DFT results

Mg3Zn3S2Se4 [Cm]; DFT (PBEsol); mean atomic volume 23.1 Å3/atom
NiRb<sub>2</sub>Cl<sub>5</sub> [I4mm]; MACE-MPA-0 (machine-learned potential); mean atomic volume 30.5 Å3/atom
Rb<sub>3</sub>SeO<sub>4</sub>F [I4/mcm]; SevenNet-0 (machine-learned potential); mean atomic volume 20.4 Å3/atom
Pd<sub>8</sub>PtLa<sub>3</sub> [R-3m]; DFT (PBEsol); mean atomic volume 18.6 Å3/atom
1T-SnSe2 [P-3m1]; DFT-LDA (remark: doubtful: it relaxed to a cell whose proportions differ from the given one's by over 8%); mean atomic volume 24.4 Å3/atom [lab value: volume 25.74 Å³/atom (diffraction)]
Ir<sub>2</sub>Sr<sub>2</sub>GeSi [P4mm]; DFT (PBEsol); mean atomic volume 23.3 Å3/atom
Sn<sub>4</sub>NiPd [P4/mmm], +2.25% uniaxial deformation along [001]; BLYP; mean atomic volume 24.3 Å3/atom
Cu<sub>4</sub>AuRh [Pmmm], +1.5% biaxial strain parallel to (001); DFT (r2SCAN); mean atomic volume 13.1 Å3/atom
V<sub>7</sub>Ta [I4/mmm], under an applied pressure of 12 GPa; DFT (PBEsol); mean atomic volume 12.8 Å3/atom
BaVI4 [P2/m]; BEEF-vdW; mean atomic volume 45.0 Å3/atom
GaAl<sub>2</sub>Pd<sub>3</sub>Zr<sub>3</sub> [Ama2]; DFT (PBEsol); mean atomic volume 17.3 Å3/atom
epsilon-TiO; DFT (r2SCAN); mean atomic volume 10.3 Å3/atom [lab value: TiO (Fm-3m): volume 9.11 Å³/atom (diffraction)]
TiB [Pnma], +4.5% uniaxial strain along [100]; SevenNet-l3i5 (machine-learned potential); mean atomic volume 10.9 Å3/atom [lab value: unstrained TiB (Pnma): volume 10.67 Å³/atom (diffraction)]
C<sub>6</sub>H<sub>18</sub>BGaO [P2<sub>1</sub>/c], under an applied pressure of 1 GPa; rVV10; mean atomic volume 7.8 Å3/atom [lab value: C6H18BGaO (P21/c) at ambient pressure: volume 9.26 Å³/atom (190 K, diffraction)]
AsTe [Fm-3m], +1% uniaxial deformation along [001]; DFT (r2SCAN); mean atomic volume 25.9 Å3/atom
Rh<sub>2</sub>SrBaO<sub>6</sub> [P3m1], +2.4% biaxial strain parallel to (0001); DFT (r2SCAN); mean atomic volume 14.6 Å3/atom
SnFe [P6/mmm]; DFT (PBEsol); mean atomic volume 17.1 Å3/atom [lab value: volume 18.15 Å³/atom (diffraction)]
Re<sub>3</sub>Ge [Pm-3n]; vdW-DF; mean atomic volume 15.6 Å3/atom
PbS [I4/mmm]; rev-vdW-DF2; mean atomic volume 26.5 Å3/atom [lab value: PbS (Fm-3m): volume 25.98 Å³/atom (200 K, diffraction)]
AgHfF<sub>6</sub> [Fm-3m]; DFT (r2SCAN); mean atomic volume 18.3 Å3/atom
HfLaSbO<sub>6</sub> [P312], -1% biaxial strain parallel to (11-20); hybrid DFT (HSE06); mean atomic volume 14.2 Å3/atom
Co<sub>4</sub>MoNb<sub>5</sub> [P4/mmm]; PET-OMat-S (machine-learned potential) (remark: doubtful: it relaxed to a cell whose proportions differ from the given one's by over 8%); mean atomic volume 15.2 Å3/atom
In<sub>2</sub>Sr<sub>6</sub>O [Fm-3m], +1% uniaxial deformation along [111]; hybrid DFT (HSE06); mean atomic volume 34.5 Å3/atom
CaSbO<sub>3</sub> [R-3]; DFT (PBEsol); mean atomic volume 13.6 Å3/atom